Simulation summary

GeSi3C6 (R3m) by rev-vdW-DF2 → unit cell dimension a 2.816 angstrom, lattice constant c 44.41 angstrom, theoretical density 3.740 g/cm³, average nearest-neighbor distance ⟨d_NN⟩ 1.744 angstrom, shortest bond length from Si to its first coordination sphere 1.819 angstrom, maximum distance from Si to its first-shell neighbors 2.386 angstrom
CuZr (Cm) by PBEsol → unit cell dimension a 6.427 angstrom, unit-cell parameter b 8.159 angstrom, lattice constant c 5.318 angstrom, theoretical density 7.618 g/cm³, average nearest-neighbor distance ⟨d_NN⟩ 2.611 angstrom, β (conventional cell) 104.6 deg [experiment: CuZr (amorphous, metallic glass): density = 7.33 g/cm³]
BiFeVO5 (P-1) by PBE+U → unit cell dimension a 5.368 angstrom, unit-cell parameter b 7.064 angstrom, lattice constant c 7.104 angstrom
GeO7SiY2 (Cm), (010) biaxial strain, ε = +1.5% by PBE → unit cell dimension a 7.086 angstrom, unit-cell parameter b 9.005 angstrom, lattice constant c 4.967 angstrom, theoretical density 4.187 g/cm³, average nearest-neighbor distance ⟨d_NN⟩ 1.801 angstrom, shortest bond length from Ge to its first coordination sphere 1.759 angstrom
BiLiSe6Zr2 (Pmm2), under 2 GPa by PBEsol → unit cell dimension a 5.077 angstrom, unit-cell parameter b 10.21 angstrom, lattice constant c 5.246 angstrom, theoretical density 5.324 g/cm³, average nearest-neighbor distance ⟨d_NN⟩ 2.566 angstrom, shortest bond length from Bi to its first coordination sphere 2.782 angstrom
CuLiO4V (Imma) by PBE+U → unit cell dimension a 5.711 angstrom, unit-cell parameter b 5.801 angstrom, lattice constant c 9.085 angstrom [experiment: a = 5.645, b = 5.8, c = 8.747 Å (X-ray diffraction, on the paper's own axes)]
Ba2O6TaTi (P4/mmm), (001) biaxial strain, ε = -1.5% by PBE → unit cell dimension a 4.014 angstrom, lattice constant c 8.258 angstrom, theoretical density 7.481 g/cm³, average nearest-neighbor distance ⟨d_NN⟩ 2.170 angstrom, shortest bond length from Ba to its first coordination sphere 2.797 angstrom, maximum distance from Ba to its first-shell neighbors 2.964 angstrom
monoclinic HfO2, (100) biaxial strain, ε = -1% by PBE → unit cell dimension a 5.206 angstrom, unit-cell parameter b 5.165 angstrom, lattice constant c 5.289 angstrom, theoretical density 9.974 g/cm³, average nearest-neighbor distance ⟨d_NN⟩ 2.087 angstrom, shortest bond length from Hf to its first coordination sphere 2.055 angstrom [experiment: HfO2 (P21/c): a = 5.117, b = 5.175, c = 5.291 Å (on the paper's own axes); unstrained HfO2 (monoclinic, baddeleyite type, P21/c): density = 10.108 g/cm³ (298 K, X-ray density)]
AlAs4Ga6P3 (R3m) by PBEsol → unit cell dimension a 3.936 angstrom, lattice constant c 67.52 angstrom, theoretical density 4.607 g/cm³, average nearest-neighbor distance ⟨d_NN⟩ 2.395 angstrom, shortest bond length from Ga to its first coordination sphere 2.355 angstrom, maximum distance from Ga to its first-shell neighbors 2.449 angstrom
CuNd2O4 (I4/mmm), (001) biaxial strain, ε = -1.5% by PBEsol → unit cell dimension a 3.834 angstrom, lattice constant c 11.86 angstrom, theoretical density 7.927 g/cm³, average nearest-neighbor distance ⟨d_NN⟩ 2.125 angstrom, shortest bond length from Nd to its first coordination sphere 2.282 angstrom, maximum distance from Nd to its first-shell neighbors 2.580 angstrom [experiment: unstrained CuNd2O4 (CuNd2O4 type (T'), I4/mmm): a = 3.941, c = 12.163 Å; unstrained CuNd2O4 (tetragonal, I4/mmm): density = 7.3 g/cm³]
orthorhombic tridymite (SiO2) (C2221) by PBE → unit cell dimension a 5.028 angstrom, unit-cell parameter b 8.907 angstrom, lattice constant c 8.402 angstrom, theoretical density 2.121 g/cm³, average nearest-neighbor distance ⟨d_NN⟩ 1.631 angstrom, shortest bond length from Si to its first coordination sphere 1.625 angstrom [experiment: a = 5.034, b = 8.755, c = 8.212 Å (diffraction, on the paper's own axes), density = 2.26 g/cm³ (α-tridymite)]
ordered GeS0.125Se0.875 (Pm), (001) biaxial strain, ε = +2.4% by rev-vdW-DF2 → unit cell dimension a 4.498 angstrom, unit-cell parameter b 7.914 angstrom, lattice constant c 10.87 angstrom, theoretical density 5.002 g/cm³, average nearest-neighbor distance ⟨d_NN⟩ 2.554 angstrom, shortest bond length from S to its first coordination sphere 2.443 angstrom
Al2O3 (C2/c) by PBEsol → unit cell dimension a 8.759 angstrom, unit-cell parameter b 5.744 angstrom, lattice constant c 5.101 angstrom, theoretical density 2.894 g/cm³, average nearest-neighbor distance ⟨d_NN⟩ 1.791 angstrom, β (conventional cell) 114.2 deg [experiment: Al2O3 (corundum, R-3c): density = 3.98 g/cm³]
Si2GeO6 (C222), +1.2% biaxial strain in the (100) plane by PBEsol → unit cell dimension a 5.111 angstrom, unit-cell parameter b 9.192 angstrom, lattice constant c 5.763 angstrom, theoretical density 2.757 g/cm³, average nearest-neighbor distance ⟨d_NN⟩ 1.643 angstrom, shortest bond length from O to its first coordination sphere 1.625 angstrom
tetragonal perovskite BaO3Ti, +2.4% axial strain in the [001] direction by PBE → unit cell dimension a 3.977 angstrom, lattice constant c 4.329 angstrom, theoretical density 5.657 g/cm³, average nearest-neighbor distance ⟨d_NN⟩ 2.087 angstrom, shortest bond length from Ti to its first coordination sphere 1.805 angstrom, maximum distance from Ti to its first-shell neighbors 2.003 angstrom [experiment: unstrained BaO3Ti (P4mm): a = 3.998, c = 4.035 Å (295 K, powder XRD), density = 6.017 g/cm³]
F10MgMn2Sr2 (C2/m) by PBE+U → unit cell dimension a 18.30 angstrom, unit-cell parameter b 6.082 angstrom, lattice constant c 7.942 angstrom, β (conventional cell) 109.6 deg
BiSbTe3 (P3m1), +3% axial strain in the [11-20] direction by r²SCAN+D3(BJ) → unit cell dimension a 4.346 angstrom, lattice constant c 30.69 angstrom, theoretical density 6.954 g/cm³, average nearest-neighbor distance ⟨d_NN⟩ 3.062 angstrom, shortest bond length from Sb to its first coordination sphere 3.002 angstrom, maximum distance from Sb to its first-shell neighbors 3.188 angstrom
Ni17SmTb (R3m) by PBE → unit cell dimension a 8.286 angstrom, lattice constant c 12.05 angstrom
B1 FeO, (111) biaxial strain, ε = +1.6% by PBEsol → unit cell dimension a 4.255 angstrom, theoretical density 6.199 g/cm³, average nearest-neighbor distance ⟨d_NN⟩ 2.128 angstrom, shortest bond length from Fe to its first coordination sphere 2.128 angstrom, maximum distance from Fe to its first-shell neighbors 2.128 angstrom, out-of-plane strain ε_⊥ for the (111) orientation -2.237 % [experiment: unstrained FeO (rock-salt, Fm-3m): a = 4.307 Å (X-ray powder diffraction); unstrained FeO (wüstite, NaCl type, Fm-3m): density = 5.7 g/cm³ (iron-deficient Fe1-xO)]
Cs2CuMnF6 (R3m) by PBE+U → unit cell dimension a 6.290 angstrom, lattice constant c 30.59 angstrom
rock salt ClNa, under 2 GPa by r2SCAN → unit cell dimension a 5.470 angstrom, theoretical density 2.371 g/cm³, average nearest-neighbor distance ⟨d_NN⟩ 2.735 angstrom, shortest bond length from Na to its first coordination sphere 2.735 angstrom, maximum distance from Na to its first-shell neighbors 2.735 angstrom, ΔV/V_0 -6.089 % [experiment: ClNa (Fm-3m) at ambient pressure: a = 5.63 Å (X-ray diffraction); ClNa (face-centred cubic, Fm-3m) at ambient pressure: density = 2.16 g/cm³]
MoReTe4, two-dimensional structure, uniaxial strain of +1.6% parallel to the shortest primitive vector by PBEsol → unit cell dimension a 3.402 angstrom, unit-cell parameter b 6.128 angstrom, average nearest-neighbor distance ⟨d_NN⟩ 2.678 angstrom, thickness t measured between outermost atomic centres 3.999 angstrom, shortest bond length from Mo to its first coordination sphere 2.719 angstrom, maximum distance from Mo to its first-shell neighbors 2.961 angstrom
AlB5N6 (Cm), at 8 GPa by LDA → unit cell dimension a 13.71 angstrom, unit-cell parameter b 2.595 angstrom, lattice constant c 4.269 angstrom, theoretical density 3.609 g/cm³, average nearest-neighbor distance ⟨d_NN⟩ 1.557 angstrom, shortest bond length from N to its first coordination sphere 1.480 angstrom
Hf2V3N5 (R-3m) by PBEsol → unit cell dimension a 3.025 angstrom, lattice constant c 36.40 angstrom, theoretical density 10.01 g/cm³, average nearest-neighbor distance ⟨d_NN⟩ 2.115 angstrom, shortest bond length from N to its first coordination sphere 2.071 angstrom, maximum distance from N to its first-shell neighbors 2.210 angstrom